DFT results

NbIr2 intermetallic (C2/m), using the CrIr2 cell parameters by HSE06 -> density of states within about 0.2 eV of the Fermi energy 0.614 states/eV per atom
W2Co intermetallic (Cmcm) by PBEsol -> density of states within about 0.2 eV of the Fermi energy 0.636 states/eV per atom
C1 N1 Ti2 (C2/m), uniaxial [100] strain of +3% by vdW-DF-cx -> density of states within about 0.2 eV of the Fermi energy 0.339 states/eV per atom
rhodium zinc phosphide Rh4Zn3P (I4/mmm) by optB86b-vdW -> density of states within about 0.2 eV of the Fermi energy 0.266 states/eV per atom
ordered Hf0.5Zr0.25Ti0.25Si (Pm), uniaxial [100] strain of -3% by r2SCAN -> density of states within about 0.2 eV of the Fermi energy 0.228 states/eV per atom, strain energy per atom 13.97 meV/atom, uniaxial tensile stress (negative in compression) -9.024 GPa
barium niobium boride BaNbB4 (P6/mmm), using the CaNbB4 cell parameters by PBEsol -> density of states within about 0.2 eV of the Fermi energy 0.343 states/eV per atom, shear modulus (VRH average) 199.9 GPa, VRH Young's modulus 482.9 GPa, C11 510.1 GPa, C12 132.5 GPa, C13 156.9 GPa
V4Nb intermetallic (R-3m) by PBEsol -> density of states within about 0.2 eV of the Fermi energy 1.687 states/eV per atom
chromium manganese arsenide CrMnAs2 (Pmn21), (100)-plane biaxial strain: -0.5% by r2SCAN -> density of states within about 0.2 eV of the Fermi energy 0.539 states/eV per atom, spin polarisation near the Fermi level -35.39 %, largest local spin magnetic moment μ_spin 2.517 Bohr magnetons
Ti2Nb2IrCu intermetallic (P4/mmm), using the Zr2Ti2IrCu cell parameters by r2SCAN+SOC -> density of states within about 0.2 eV of the Fermi energy 1.065 states/eV per atom
TiIrCoCu intermetallic (F-43m) by PBEsol -> density of states within about 0.2 eV of the Fermi energy 1.147 states/eV per atom, average electron speed at the Fermi level 2.089 10⁵ m/s, largest local spin magnetic moment μ_spin 0.514 Bohr magnetons
Mg5PdIn2 intermetallic (I4/mmm), (001)-plane biaxial strain: -1% by r2SCAN (remark: doubtful) -> density of states within about 0.2 eV of the Fermi energy 0.306 states/eV per atom
NaFeF3 (Cmcm), +2% uniaxial strain along [010], other dimensions held by PBEsol -> density of states within about 0.2 eV of the Fermi energy 0.637 states/eV per atom, spin polarisation near the Fermi level -100 %, largest local spin magnetic moment μ_spin 3.648 Bohr magnetons, strain energy per atom 0.857 meV/atom, uniaxial tensile stress (negative in compression) 1.991 GPa; vs expt.: unstrained NaFeF3 (Pnma): ordered moment 4.242 μB (for Fe, powder neutron diffraction)
Pt3Al intermetallic (Cmmm) by WC -> density of states within about 0.2 eV of the Fermi energy 0.491 states/eV per atom, average electron speed at the Fermi level 4.635 10⁵ m/s
Nb7Cr intermetallic (I4/mmm) by LDA (VWN) -> density of states within about 0.2 eV of the Fermi energy 1.317 states/eV per atom
RuW3C2N2 (P3m1) by PBEsol -> density of states within about 0.2 eV of the Fermi energy 0.508 states/eV per atom
nickel cobalt germanide NiCo2Ge2 (P4/mbm), at 20 gigapascals by PBEsol -> density of states within about 0.2 eV of the Fermi energy 0.622 states/eV per atom